Simulation summary

According to PET-OMat-S (machine-learned potential), Ta$_6$SnGe (space group #200) (remark: without LO-TO splitting) has a maximum zone-center phonon frequency (no LO-TO splitting) of 209 1/cm.

At the HSE06@PBE level, Zn3SSeTe (space group Cm) (under uniaxial strain of -2.4% in the [010] direction, other dimensions fixed) shows a calculated energy band gap of 1.82 eV.

At the PBE level, MgZnSi$_2$N$_4$ (space group #4) (uniaxial strain ∥ [001]: -4.5%, transverse dimensions constant) shows a strain energy per atom of 23.26 meV atom⁻¹ and an axial stress under uniaxial loading (tensile positive) of -15.79 GPa.

According to GFN1-xTB (tight binding), In$_3$Ga$_2$AlN$_6$ (space group #8) has a B$_0$ of 87 GPa.

According to PBEsol, Y$_2$Sc$_4$GaN$_7$ (space group #160) has a calculated energy band gap of 0.15 eV.

As measured, ScAl3 (Pm-3m) has a Poisson's ratio of 0.201. At the PBEsol level, L12 ScAl3 (space group Pm-3m) shows an elastic stiffness coefficient c$_{44}$ of 75.59 GPa, an isotropic Poisson ratio (VRH) of 0.184, an aggregate compressional wave velocity V$_P$ of 7.824 km s⁻¹, a polycrystalline shear wave velocity of 4.868 km s⁻¹ and an elastic Debye temperature θ$_D$ of 622.4 K.

At the PBE level, an ultrathin sheet of HfSnSe$_4$ shows a mean nearest-neighbor separation of 2.706 Å, a thickness excluding van der Waals radii of 3.186 Å, a lattice parameter a of 3.778 Å, a b lattice parameter of 6.743 Å and an average distance from the Se site to its 3 nearest neighbors of 2.727 Å.

At the PBEsol level, Ba$_2$ZrTiO$_6$ (space group #123) (uniaxial strain ε = -1% along [001]) shows a mean transverse normal strain of 0.233 %.

According to EAM (force field), Ti$_2$CuAl (space group #65) (at 4 gigapascals) has a volume per atom of 15.4 A^3/atom.

According to PBEsol, InAlP2 (space group P-4m2) (+2.4% uniaxial strain along [001], other dimensions held) has a mean nearest-neighbor separation of 2.440 Å, a minimum first-shell distance around Al of 2.404 Å and a distance from aluminum to the furthest atom in its first coordination sphere of 2.404 Å.

At the SevenNet-0 (machine-learned potential) level, Hf$_2$NbTiO$_8$ (space group #111) shows a volume per atom of 10.9 A^3/atom.

According to LDA, In2GaAlN4 (space group Pm) (remark: doubtful: it includes the strain energy of another functional's geometry) has a formation energy per atom of -0.77 eV atom⁻¹.